crystal & symmetry & system & functional & remark & result & measured \\
\hline
Pb$_5$S$_3$Se$_2$ & R$\bar{3}$m, No. 166 & (11$\bar{2}$0) surface, 6.3 Å film & DFT (PBE) & - & workfunction 4.19 eV & - \\
LiMoC$_2$ & R$\bar{3}$m, No. 166 & (11$\bar{2}$0) surface, 6.1 Å film & DFT (PBEsol) & - & workfunction 4.60 eV & - \\
D023 ZrAl$_3$ & I4/mmm, No. 139 & (100) surface, 10.0 Å film & DFT (PBEsol) & - & workfunction 4.32 eV & ZrAl3 (phase not stated): work function 3.31 eV (1400 K, approximate) \\
CsI & Fm-3m & (110) surface, 10.8 Å film & DFT (PBEsol) & - & electron affinity (EA) 1.62 eV & CsI (Pm-3m): electron affinity 0.1 eV \\
AlBNSb & R3m & - & r2SCAN meta-GGA & - & N(E) within ~0.4 eV of E$_F$ 0.116 states/eV per atom & - \\
Sn3ZnO4 & I4mm & sheet, 2 layers & PBE0@PBE & - & computed lowest direct band-gap energy E$_{dir}$ 3.351 eV & - \\
C54 TiSi$_2$ & Fddd, No. 70 & (010) surface, 8.2 Å film & DFT-LDA & - & N(E) within ~0.2 eV of E$_F$ 0.527 states/eV per atom & - \\
LiAuSn$_2$ & P$\bar{3}$m1, No. 164 & (10$\bar{1}$0) surface, 7.4 Å film & DFT-LDA & - & workfunction 3.78 eV & - \\
B2 RbCl & - & (110) surface, 11.0 Å film & DFT (PBEsol) & - & IP 5.49 eV & - \\
Ta$_6$SnPb & Pm$\bar{3}$, No. 200 & - & r²SCAN+rVV10 & doubtful: the cell and its end members may not have kept one structure & mixing enthalpy with respect to Pm$\bar{3}$n Ta$_3$Sn and Pm$\bar{3}$n Ta$_3$Pb -0.015 meV/atom & - \\
WMo$_3$TeS$_4$Se$_3$ & Pm, No. 6 & - & r²SCAN+rVV10 & - & cell volume per atom 20.1 Å³/atom & - \\
InGaPSb & P3m1, No. 156 & (11$\bar{2}$0) surface, 4.2 Å film & DFT-LDA & - & IP 5.47 eV & - \\
chalcopyrite CuGaSe$_2$ & - & - & DFT-LDA & - & a 5.528 angstrom; c lattice constant 10.98 angstrom & a = 5.6 Å (experimental value quoted from Hahn et al.) \\
Sr$_2$HfSnO$_6$ & I4/m, No. 87 & (100) surface, 8.5 Å film & DFT (PBE) & - & computed band-gap energy 2.41 eV & - \\
Heusler MnCo$_2$Ge & - & - & DFT (PBE) & - & a 5.732 angstrom & a = 5.743 Å (L2_1 Heusler, bulk) \\
TiNbCN & R3m, No. 160 & Mo$_{\mathrm{Ti}}$ defect, 1 in 7 & DFT (PBE) & - & a 3.097 angstrom; c lattice constant 15.22 angstrom; mean distance between the dopant and its 6 nearest neighbours 2.197 angstrom; relative change in mean atomic volume 0.403 % & - \\
α-quartz GeO$_2$ & P3$_2$21, No. 154 & (0001) surface, 5.7 Å film & DFT-LDA & doubtful: it includes the strain energy of another functional's geometry & surface formation energy 1.91 J m-2 & - \\
SiO$_2$ & I$\bar{4}$, No. 82 & (110) surface, 18.8 Å film & SevenNet-l3i5 (machine-learned potential) & - & surface formation energy 1.60 J m-2 & SiO2 (phase not stated): mean surface energy 0.287 J/m² \\
Ta$_2$NbC$_3$ & P$\bar{6}$m2, No. 187 & O$_{\mathrm{C}}$ defect (next to 2 Nb and 3 Ta), 1 in 18 & DFT (PBEsol) & - & N(E) within ~0.4 eV of E$_F$ 0.444 states/eV per atom & - \\
TaNbC$_2$ & P4/mmm, No. 123 & (110) surface, 4.5 Å film & PBE+SOC & - & workfunction 3.33 eV & - \\
Sc$_3$In$_2$N$_5$ & R$\bar{3}$m, No. 166 & neutral V$_{\mathrm{In}}$ defect, 30-atom cell & DFT (PBE) & doubtful & total spin magnetic moment of the cell 0.011 μB; largest local spin magnetic moment μ$_{spin}$ 0.001 μB & - \\
monoclinic HfO$_2$ & - & neutral V$_{\mathrm{O}}$ defect (3-fold site), 24-atom cell & DFT (PBEsol) & - & mean outward NN displacement Δr around the defect -0.013 angstrom; displacement d$_{max}$ of the most displaced host atom 0.069 angstrom & - \\
Al$_4$P$_3$As & Cm, No. 8 & - & PBE+D3(BJ) & - & computed band-gap energy 1.45 eV & - \\
Ge$_3$Si & Imm2, No. 44 & (010) surface, 13.1 Å film, hydrogen-capped & HSE06@PBE & - & computed band-gap energy 1.04 eV & - \\